Computed values

| Formula | Symmetry | Case | Functional | Remark | Result | lab value |
|---|---|---|---|---|---|---|
| Sc4Zn3CdSn4 | Imm2, #44 | - | vdW-DF-C09 | - | density of states within about 0.4 eV of the Fermi energy 0.426 states/eV per atom | - |
| CsAs | Cmcm, #63 | - | HSE03 | - | calculated electronic band gap 0.00 eV | - |
| AlN | P42/mnm, #136 | +1% biaxial strain in the (110) plane | hybrid DFT (HSE06) | - | calculated minimum direct energy gap 5.127 eV | AlN (F-43m): smallest direct gap 5.93 eV (film, spectroscopic ellipsometry) |
| Mg4Au4GaHg3 | P-43m, #215 | - | AM05 | doubtful | density of states within about 0.4 eV of the Fermi energy 0.419 states/eV per atom | - |
| Fe2CrCSn | P4/mmm, #123 | -3% uniaxial strain along [001] | DFT (PBEsol) | without LO-TO splitting | highest-frequency Γ mode without LO–TO splitting 766 1/cm | - |
| ZrTiSi2O8 | C222, #21 | - | PET-MAD-S 1.6 (machine-learned potential) | - | directionally averaged lattice thermal conductivity κL at 300 K 3.465 W/(m K); orientation-averaged phonon thermal conductivity at 300 K for isotopically pure material 3.471 W/(m K) | - |
| IrCuIn4 | P4/mmm | - | DFT (PBEsol) | - | B0 93 GPa | - |
| VTaAl6 | P4/mmm, #123 | - | DFT (r2SCAN) | - | volume 15.1 A^3/atom | - |
| LaIBr2 | Cmc21 | +1% uniaxial strain along [100] | r2SCAN+D3(BJ) | - | frequency of the lowest Γ-point optical mode (negative values denote imaginary frequencies) 48.15 1/cm | - |
| Cd3GeI8 | R-3m, #166 | +0.5% biaxial strain in the (0001) plane | r2SCAN+rVV10 | - | strain energy 0.293 meV/atom; average in-plane normal stress (+ tensile, − compressive) 0.258 GPa | - |
| LiSr2AgO4 | P4/mmm, #123 | -3% uniaxial strain along [001] | rVV10 | without LO-TO splitting | highest-frequency Γ mode without LO–TO splitting 536 1/cm | - |
| Pb5Ge4Si3 | P3m1, #156 | - | r2SCAN+SOC | - | calculated electronic band gap 0.00 eV | - |
| ScRuNiIn | F-43m, #216 | - | PBEsol+DMFT | - | largest long-lived d-shell local moment in the paramagnetic state 0.063 μB; max. instantaneous d moment 1.421 μB; quasiparticle mass renormalization 1.223 | - |
| BeAl2SiP4 | I-42m, #121 | - | PET-OMat-S (machine-learned potential) | without LO-TO splitting | highest-frequency Γ mode without LO–TO splitting 549 1/cm | - |
| BaY2O4 | Fd-3m, #227 | - | DFT (PBEsol) | - | volume 17.2 A^3/atom | - |
| LaGe2TaO8 | I-4m2 | - | mTASK | doubtful | reciprocal of the direction-averaged inverse hole effective mass 0.803 m_e | - |
| Cs3Ag3As2 | R-3m | - | PET-OMAD-S (machine-learned potential) | - | shear modulus (VRH average) 7.99 GPa; Young's modulus E in the Hill approximation 21.19 GPa; C11 31.89 GPa; C12 10.26 GPa; C13 15.28 GPa; C33 39.62 GPa | - |
| Ba4AuZn | P4/mmm, #123 | on the lattice of Ba4CuZn | PET-OMat-S (machine-learned potential) | without LO-TO splitting | highest-frequency Γ mode without LO–TO splitting 100 1/cm | - |
| KLi2F3 | I4/mmm | - | SevenNet-l3i5 (machine-learned potential) | - | frequency of the lowest Γ-point optical mode (negative values denote imaginary frequencies) 75.20 1/cm | - |
| Rb5NaS2Te | P4/mmm, #123 | - | DFT (LDA) | - | conduction-band effective mass 0.34 m_e | - |
| fergusonite LaNbO4 | C2/c | -1.6% uniaxial strain along [001] | WC | - | volume 13.6 A^3/atom | unstrained LaNbO4 (C2/c): volume 13.95 Å³/atom (diffraction) |
| NiCu4In | P6/mmm, #191 | - | PET-OMat-S (machine-learned potential) | - | maximum zone-centre vibrational frequency of the computational cell 240.8 1/cm | - |
| Sc2AlGaN4 | C2/m, #12 | +1.2% biaxial strain in the (001) plane | DD-r2SCANH | - | calculated electronic band gap 2.49 eV | - |
| Ba6HfO8 | Fm-3m, #225 | - | DFT (r2SCAN) | without LO-TO splitting | highest-frequency Γ mode without LO–TO splitting 555 1/cm | - |
| TaRhNiCu | I-4m2, #119 | - | WC | - | density of states within about 0.2 eV of the Fermi energy 0.456 states/eV per atom; average vF 4.639 10⁵ m/s | - |
| TiVGe | P4/nmm, #129 | +1.2% shear strain between [001] and [110] | hybrid DFT (HSE06) | - | density of states within about 0.2 eV of the Fermi energy 0.431 states/eV per atom; strain energy 0.667 meV/atom; τ 1.203 GPa | - |
| BaAu2GaGe | F222, #22 | - | MS-PBEl | - | density of states within about 0.4 eV of the Fermi energy 0.456 states/eV per atom | - |
| CaTa2O6 | P4/mmm, #123 | - | RPA@r2SCAN | - | formation energy per atom -3.16 eV atom⁻¹ | - |
| Pb3S2Se | C2/c, #15 | -2.4% biaxial strain in the (001) plane | DFT (PBEsol) | - | strain energy 7.265 meV/atom; average in-plane normal stress (+ tensile, − compressive) -1.852 GPa | - |
| TiSe | P63/mmc, #194 | +0.5% uniaxial strain along [0001] | DFT (r2SCAN) | - | density of states within about 0.2 eV of the Fermi energy 0.606 states/eV per atom; average vF 2.418 10⁵ m/s; strain energy 0.198 meV/atom; stress along the uniaxial loading direction (positive for tension) 0.940 GPa | - |
| HfPdAl2 | P4/mmm, #123 | on the lattice of HfPdGa2 | rev-vdW-DF2 | - | frequency of the lowest Γ-point optical mode (negative values denote imaginary frequencies) 107.9 1/cm | - |
| MgHg3SeSTe2 | Pm, #6 | - | hybrid DFT (HSE06) | - | calculated electronic band gap 0.48 eV | - |